DFT results

Ta2Cr in I4/mmm
functional: PBEsol+DMFT
largest long-lived d-shell local moment in the paramagnetic state: 0.317 Bohr magnetons
maximum instantaneous local moment of a d shell: 1.870 Bohr magnetons
quasiparticle mass enhancement factor m*/mb: 1.175

SbSe2 in P-3m1
functional: PET-OMAD-S (machine-learned potential)
remark: doubtful: it includes the strain energy of another functional's geometry
relative total energy (C2/m phase taken as zero): 42.30 meV per atom

SnO in Pmn21, +5.4% shear strain between [001] and [010]
functional: r2SCAN+D3(BJ)
hole effective mass (harmonic mean over directions): 0.718 m_e
elastic strain energy: 2.989 meV per atom
τ: 0.926 GPa

ZnSnO3 in R32
functional: DFT-LDA
calculated direct gap Eg,dir: 1.272 eV
lab value: ZnSnO3 (R-3): band gap 3.7 eV (powder, optical absorption)

HfCoSi in Pnma
functional: optB88-vdW
D(E) averaged from about 0.4 eV below to about 0.4 eV above EF: 0.679 states/eV per atom

VCuF₆ in R3̄
functional: DFT (PBEsol)
K0: 27 GPa

Ga₃Cd₃Si₂SbO₁₄ in P321
functional: DFT (PBEsol)
CBM effective mass: 0.27 m_e

copper metavanadate in P1̄
functional: optB86b-vdW+U
maximum local spin moment: 0.702 Bohr magnetons
lab value: ordered moment 0.72 μB (for Cu, assuming one of two possible magnetic structures, extrapolated to 0 K, by neutron diffraction, on a powder)

Y₃La₅Sb₈ in R3̄m, +2.25% biaxial strain in the (0001) plane
functional: DFT (PBEsol)
cell volume per atom: 32.3 A^3/atom

Hg2Cd3Se3Te2 in R3m
functional: PET-OMat-S (machine-learned potential)
frequency of the lowest Γ-point optical mode (negative values denote imaginary frequencies): 18.27 cm⁻¹

wolframite-type gallium tantalate
functional: DFT (PBEsol)
G_VRH: 89.15 GPa
modulus of elasticity (Hill average): 234.6 GPa
ν_VRH: 0.316
polycrystalline longitudinal elastic wave velocity vl: 6.350 km/s
polycrystalline shear wave velocity: 3.295 km/s

Zr3C2 in P4/mbm
functional: r2SCAN meta-GGA
D(E) averaged from about 0.2 eV below to about 0.2 eV above EF: 0.559 states/eV per atom

ordered Ba₀.₅Sr₀.₅Au₂Sn₂ in P4mm
functional: BLYP
cell volume per atom: 29.0 A^3/atom

SnTl₂I₆ in Fm3̄m
functional: HSE06 hybrid DFT
calculated direct gap Eg,dir: 0.589 eV

FeRh₂Se₆ in C2/m
functional: PET-OMat-S (machine-learned potential)
frequency of the lowest Γ-point optical mode (negative values denote imaginary frequencies): 78.30 cm⁻¹

beta-TeO2 in Pbca, +0.8% uniaxial strain along [001]
functional: rev-vdW-DF2
calculated bandgap energy: 2.06 eV
lab value: unstrained TeO2 (Pbca): optical gap 3.7 eV (optical absorption)

MgInH5 in Immm
functional: SevenNet-l3i5 (machine-learned potential)
cell volume per atom: 12.6 A^3/atom

Sn₂GeSSe₅ in P3m1
functional: revTPSS
remark: doubtful: it includes the strain energy of another functional's geometry
formation energy: -0.31 eV atom⁻¹

MgFe2Pd9 in I4/mmm, I4/mmm order with 67% unlike pairs
functional: N12
D(E) averaged from about 0.4 eV below to about 0.4 eV above EF: 0.993 states/eV per atom
spin polarization P close to the Fermi level: -35.41 %
maximum local spin moment: 3.089 Bohr magnetons

Mo₂WTaC₄ in P3m1, at 3 GPa
functional: MACE-MPA-0 (machine-learned potential)
cell volume per atom: 10.5 A^3/atom

SnCuAgY in F4̄3m
functional: DFT (PBEsol)
D(E) averaged from about 0.2 eV below to about 0.2 eV above EF: 0.318 states/eV per atom
G_VRH: 25.57 GPa
modulus of elasticity (Hill average): 70.24 GPa
C11: 112.2 GPa
C12: 82.85 GPa
C44: 37.08 GPa

WMn2Ge in P4/mmm, +1.5% biaxial strain in the (001) plane
functional: WC
R at 589 nm: 61.53 %
refractive index n (λ = 589 nm): 3.636
extinction coefficient k at 589 nm: 4.039
refractive index n (λ = 193 nm): 1.516
extinction coefficient k at 193 nm: 2.832

GaTaZrC in P3m1
functional: r2SCAN meta-GGA
cell volume per atom: 15.4 A^3/atom

In₄AuPd₅ in P4/mmm
functional: DFT (PBEsol)
D(E) averaged from about 0.2 eV below to about 0.2 eV above EF: 0.354 states/eV per atom